Simulation summary

Calculations on Mg4TiSiO8 (F-43m, cubic) with PBE yield an electron effective mass m* of 1.01 m_e.
Calculations on ordered Sn0.5Ge0.5Te (R-3m, rhombohedral) (+2.4% biaxial strain in the (0001) plane) with LDA (remark: without LO-TO splitting) yield a top zone-centre optical mode of 141 1/cm.
With PBE+U, we obtain for Hg2V2OF6 (I41/amd, tetragonal) a heat of formation of -2.34 eV per atom.
Calculations on β-zinc metaphosphate with PBEsol yield an electron effective mass m* of 0.51 m_e.
With PBE+D3, we obtain for ordered In0.5Al0.5P (Pmc21, orthorhombic) a calculated band gap of 1.52 eV. As measured, In0.5Al0.5P (alloy, F-43m) has a smallest direct gap of 2.69 eV (film, 5 K).
Calculations on RhCu (P-6m2) with PBE yield a cell volume per atom of 13.3 A^3/atom.
With HSEsol, we obtain for a two-dimensional crystal of GeSc2SeTe3 (remark: doubtful) a VBM depth below vacuum of 4.86 eV.
Calculations on BiI3 (bismuth(III) iodide) (P-3, trigonal) (+3.6% biaxial strain in the (0001) plane, other dimensions held) with PBE+D3(BJ) yield a strain energy Es of 8.408 meV per atom and a direction-averaged in-plane stress σip (positive for tension) of 0.756 GPa.
Calculations on VWO4 (Pmn21) with PBE yield a cell volume per atom of 10.8 A^3/atom.
With PBEsol, we obtain for BaSrHf2O6 (Fm-3m, cubic) a unit cell dimension a of 8.252 Å, a crystallographic density Dx of 8.012 g/cm³, a mean nearest-neighbor separation of 2.234 Å, a shortest center-to-vertex distance in the O coordination polyhedron of 2.063 Å and a maximum first-shell O–neighbour separation r_max of 2.063 Å.
Calculations on Mn21C6As2 (Fm-3m) with PBE yield a unit cell dimension a of 10.46 Å.
Calculations on MgCd3Zn2Te6 (P3m1) (-1% biaxial strain in the (0001) plane) with SevenNet-l3i5+D3(BJ) (machine-learned potential) yield a strain energy Es of 1.465 meV per atom and a direction-averaged in-plane stress σip (positive for tension) of -0.736 GPa.